| formula | symmetry | expt. | theory | result |
|---|---|---|---|---|
| TiFe | Pm-3m | C11 310 GPa (B2 (CsCl type), ultrasonic resonance and velocity), C12 86 GPa (B2 (CsCl type), ultrasonic resonance and velocity), C44 74.9 GPa (B2 (CsCl type), ultrasonic resonance and velocity) | DFT (PBEsol) | shear modulus (Hill average) 101.9 GPa; Young's modulus (Hill average) 263.4 GPa; elastic constant C11 417.7 GPa; elastic constant C12 107.8 GPa; elastic constant C44 76.55 GPa |
| RuAl₂ | P3̄m1 | - | SevenNet-0 (machine-learned potential) | lowest optical phonon at the zone centre (negative if imaginary) 126.8 cm⁻¹ |